Computed values

Formula  Symmetry  Case  observed  Functional  Remark  Result
lutetium hafnium nitride (LuHfN)  P4/nmm, no. 129  -  -  r²SCAN  -  calculated band gap 0.00 eV
cadmium zirconium fluoride (CdZrF₆)  Fm3̄m, no. 225  compare: mixture  -  LDA  -  volume in LDA 18.12 Å³ per atom; formation energy in LDA -3.312 eV per atom
potassium calcium oxide (K₂Ca₈O₉)  R3̄m, no. 166  -  -  r²SCAN  -  formation energy -2.84 eV per atom
HfZrCo₂ intermetallic  Fm3̄m, no. 225  -  -  PBEsol  -  density 10.57 g/cm³; states at Fermi level 1.06 per eV per atom
orthorhombic PbCl₂  -  -  formation enthalpy = -359.6 kJ/mol (PbCl2 structure)  r²SCAN  -  formation energy -1.40 eV per atom
Zr2Co4SnGe  R-3m  -  -  r²SCAN  -  largest atomic moment 1.24 μB; magnetisation 0.40 T; size of the spin polarisation at Fermi level 100 %; lead of parallel spins over the best other order 129 meV per magnetic atom
titanium vanadium carbide (Ti₂VC₃)  P3̄m1, no. 164  -  -  r²SCAN  -  shear modulus 211 GPa; Young's modulus 507 GPa
calcium ruthenium oxide (Ca₂Ru₂O₇)  Fd3̄m, no. 227  -  -  r²SCAN  -  density 4.94 g/cm³; energy above competing phases 6 meV/atom; cohesive energy 5.31 eV/atom
S5O4  I-4  -  -  HSE06  -  calculated band gap 1.87 eV
potassium vanadium oxide (K₂V₇O₁₁)  C2, no. 5  -  -  r2SCAN+U  -  formation energy -2.37 eV per atom
AuSCl  P21/m  -  -  HSE06+D3  -  volume 20.6 Å³ per atom
Ti3Fe2Co2Sn  R-3m  -  -  PBEsol  -  largest atomic moment 0.79 μB; magnetisation 0.22 T; size of the spin polarisation at Fermi level 100 %; lead of parallel spins over the best other order 7 meV per magnetic atom
double perovskite CaBa₂TeO₆  -  -  -  HSEsol  -  calculated band gap 5.55 eV
calcium lead fluoride (CaPb₂F₆)  P3̄m1, no. 164  -  -  HSE06  -  formation energy -2.94 eV per atom
copper vanadium oxide (CuV₂O₆)  P4/mmm, no. 123  -  CuV2O6 (triclinic, P-1): ordered moment = 0.7 μB (for Cu, 0 K, powder neutron diffraction with NMR extrapolation)  r²SCAN  the magnetic order is undecided  largest atomic moment 0.67 μB; magnetisation 0.05 T; lead of parallel spins over the best other order 0.2 meV per magnetic atom
FeZrI3Cl3  R3  -  -  r2SCAN+rVV10  -  volume 31.6 Å³ per atom